Computed values

Q: What does SevenNet-0 (machine-learned potential) give for lithium niobate (C2/m)?
A: The mean atomic volume is 12.6 Å3/atom.
As measured, LiNbO3 (R3c) has a volume of 10.55 Å³/atom (diffraction).

Task: estimate the DFT (PBEsol) result for Mg$_{3}$Ni$_{20}$B$_{6}$ (Fm-3m).
Answer: E$_{form}$ -0.34 eV per atom

Q: What does DFT (PBEsol) give for a neutral carbon-site vacancy (site 1 of 2) in Ti$_{3}$Ta$_{3}$Al$_{2}$C$_{4}$ (P-3m1) (48-atom cell, from the pure elements) (remark: doubtful)?
A: The formation energy is 2.67 eV.

Task: estimate the DFT (r2SCAN) result for an ultrathin sheet of B$_{3}$P$_{2}$N (Cmcm) (2 layers).
Answer: E$_{vac}$ − E$_{CBM}$ 4.03 eV

Q: What does PW91 give for Co (Fm-3m)?
A: The density of electronic states g(E) within roughly 0.2 eV on either side of the Fermi level is 1.128 states/eV per atom, the Fermi-surface average of v$_{F}$ is 3.788 10⁵ m/s, the spin polarization near E$_{F}$ is -73.33 % and the largest on-site spin moment is 1.656 μ_B.
Experimentally, Co (cubic close-packed (fcc), nanocrystalline, Fm-3m) has an ordered moment of 1.8 μB (film, 21.6 nm, for Co, 300 K, SQUID magnetometry).

Task: estimate the DFT (r2SCAN) result for Cs$_{2}$LiAgCl$_{4}$ (P4mm).
Answer: directionally averaged hole effective mass (harmonic mean) 1.691 m_0

Q: What does DFT (PBEsol) give for a (1 0 0)-oriented surface of MgHg$_{3}$ZnTe$_{5}$ (Imm2) (9.1 Å film)?
A: The surface energy is 0.22 J/m2.

Q: What does DFT (PBEsol) give for a (1 0 0)-oriented surface of Ru$_{3}$Co (Imm2) (8.0 Å film)?
A: The mean nearest-neighbour (NN) spacing is 2.476 Å, the height difference between the highest and lowest nuclei in the film is 6.473 Å and the minimum nearest-neighbour distance is 2.438 Å.